Q: What does r2SCAN meta-GGA give for Rh2In2Sn in P-3m1?
A: The volume is 19.1 Å³ per atom.

Q: What does r2SCAN meta-GGA give for NiPd5C2 in C2?
A: The volume is 12.6 Å³ per atom.

Task: estimate the r2SCAN meta-GGA result for Sn₂Pb₃S₃Se₂ in #107.
Answer: volume 27.3 Å³ per atom

Q: What does HSE06 hybrid DFT give for Sc6CuTe2 in P-62m?
A: The volume is 22.0 Å³ per atom.

Task: estimate the DFT (PBEsol) result for CrMgCs₂H₆ in #164.
Answer: volume 16.9 Å³ per atom

Task: estimate the HSE06 hybrid DFT result for Ti₂SrBa₂O₇ in #65.
Answer: volume 13.7 Å³ per atom

Task: estimate the PET-OMAD-S (machine-learned potential) result for Rh₈Ti in #139.
Answer: volume 13.6 Å³ per atom

Task: estimate the r2SCAN meta-GGA result for SrI2 in Pbca.
Answer: volume 42.7 Å³ per atom
Measurements on it find a volume of 41.45 Å³/atom (diffraction).

Q: What does PET-OMat-S (machine-learned potential) give for PbSiGe6 in I-4?
A: The volume is 25.5 Å³ per atom.

Task: estimate the SCAN+rVV10 result for NiBa₂F₆ in #164.
Answer: volume 14.0 Å³ per atom

Task: estimate the DFT (PBEsol) result for NdOBr in P4/nmm.
Answer: volume 19.7 Å³ per atom
In the lab, it shows a volume of 20.49 Å³/atom (diffraction).

Task: estimate the DFT (PBEsol) result for Ga₂ZnY₉ in #65.
Answer: volume 26.7 Å³ per atom

Q: What does r2SCAN meta-GGA give for Y2O2Cl5 in Cmmm?
A: The volume is 26.5 Å³ per atom.

Q: What does DFT (PBEsol) give for FeTaB in #189?
A: The volume is 10.7 Å³ per atom.

Task: estimate the PET-MAD-S 1.6 (machine-learned potential) result for PbCl₂F in #139.
Answer: volume 32.8 Å³ per atom

Q: What does DFT (PBEsol) give for ordered CsK₀.₅Rb₀.₅Te₃ in #8?
A: The volume is 40.3 Å³ per atom.